PBEsol run on ordered Sn₀.₅Si₀.₅O₂ (P2) finished: cell volume per atom = 14.0 Å³ per atom
PBE run on Bi₂Mg₂Ba (P3̄m1), -3% isotropic strain within the (0001) plane finished: cell volume per atom = 33.5 Å³ per atom; vs experiment: unstrained Bi2Mg2Ba (P-3m1): volume = 33.63 Å³/atom (diffraction)
PET-OMat-S (machine-learned potential) run on ordered Ga₀.₅In₁.₅O₃ (Pm) finished: cell volume per atom = 13.0 Å³ per atom
GFN1-xTB (tight binding) run on ordered Sn₀.₇₅Si₀.₂₅ (P3m1), -1.5% axial strain in the [0001] direction finished: cell volume per atom = 30.5 Å³ per atom
MACE-MPA-0 (machine-learned potential) run on Mn₄ZnCdO₈ (F222), +3% isotropic strain within the (001) plane (remark: doubtful) finished: cell volume per atom = 12.3 Å³ per atom
PBE+U run on V₂Fe₃O₈ (Cmce) finished: cell volume per atom = 12.0 Å³ per atom
PBE run on BeAl (P-6m2), at 4 GPa finished: cell volume per atom = 12.3 Å³ per atom
PBE run on Al₂LuYO₆ (P3̄m1), +2% isotropic strain within the (0001) plane finished: cell volume per atom = 11.8 Å³ per atom